DFT results

r²SCAN gives the (101̄0) surface plane of hexagonal Mg₆GaSn₂ in P6̄2m, hexagonal a vacuum work function of 3.9 eV. HSE predicts that berlinite-type GaPO₄ has a calculated direct gap E_g^dir of 6.77 eV. In experiments on it, the band gap is 7.1 eV. r²SCAN gives the (102) surface plane of tetragonal Rb₃Ge₄ in P4̄, tetragonal (remark: perhaps lowered by a distortion) an E_surf of 0.2 J m⁻². r²SCAN predicts that the (010) surface of La2Ir2Ga in C2/c has an E_surf of 1.1 J m⁻². r²SCAN predicts that cubic CoNiGa₂ in Fm3̄m, cubic has a bulk modulus B of 172 GPa. r2SCAN+rVV10 gives rhombohedral TlBS₂ in R3̄m, rhombohedral a shear modulus of elasticity of 14 GPa and a tensile modulus of 37 GPa. r²SCAN gives the (110) surface plane of orthorhombic HgInAlO₄ in Imma, orthorhombic a NH₃ adsorption energy at a metal or metalloid cation site of -0.94 eV. r²SCAN gives o-Zr₃N₄ (no spin) a ΔH_f of -1.7 eV atom⁻¹.